Simulation summary

We ran r2SCAN+rVV10 on C6H16I2N2Pd in C2/c, #15 (pressurized to 3 GPa) and found that its unit cell dimension a is 7.541 Å, its b-axis lattice constant is 14.21 Å, its length of lattice vector c is 9.791 Å, its crystal density is 3.161 g/cm3, its mean nearest-neighbour distance is 1.266 Å and its shortest bond length from Pd to its first coordination sphere is 2.107 Å. In experiments on C6H16I2N2Pd (C2/c), a = 7.927, b = 14.691, c = 10.531 Å (single crystal, 100 K, single-crystal X-ray diffraction, on the paper's own axes).
We ran r2SCAN on ilmenite TiNiO3 (pressurized to 4 GPa) and found that its net spin moment is 0.40 μ_B/atom. When TiNiO3 (R-3) at ambient pressure is measured, the saturation moment per atom is 0.446 μB (in a saturating field, 1.5 K, pulsed-field magnetisation).
We ran OFR2 on cesium iron antimonide (CsFeSb) in P4/nmm, #129 (pressurized to 8 GPa) and found that its net spin moment is 0.00 μ_B/atom.
When Au3TaTe4 in P-42m (+1% biaxial strain in the (001) plane) is calculated with PBEsol, the mean atomic volume is 27.4 Å³ per atom.
We ran rVV10 on C10H14N4O3 in P-1, #2 (pressurized to 2 GPa) and found that its unit cell dimension a is 4.529 Å, its b-axis lattice constant is 8.137 Å, its length of lattice vector c is 14.44 Å, its crystal density is 1.532 g/cm3, its mean nearest-neighbour distance is 1.103 Å and its shortest bond length from H to its first coordination sphere is 0.975 Å.
When chalcopyrite CdGeAs2 (pressurized to 1 GPa) is calculated with PBEsol, the mean atomic volume is 24.7 Å³ per atom.
When LiZnSeH in R-3m is calculated with PBEsol0, the computed minimum vertical band gap is 3.973 eV.
We ran PBEsol+SOC on CuCr5Se8 in F-43m and found that its net spin moment is 1.07 μ_B/atom.
We ran HSE06 on radium lead chloride (RaPbCl6) in R-3, #148 (at the lattice parameters of RaSnCl6) and found that its mean nearest-neighbour distance is 2.627 Å and its average distance from the Pb site to its 6 nearest neighbors is 2.523 Å.
We ran DD-RSH-CAM on AsOF in Cc, #9 (pressurized to 4 GPa) and found that its computed bandgap energy is 7.11 eV.
When B2PSb in R3m, #160 is calculated with SG4, the mean atomic volume is 14.5 Å³ per atom.
When AlIn2N2As in P3m1, #156 (-2% (0001) biaxial strain) is calculated with PBEsol, the mean atomic volume is 16.9 Å³ per atom.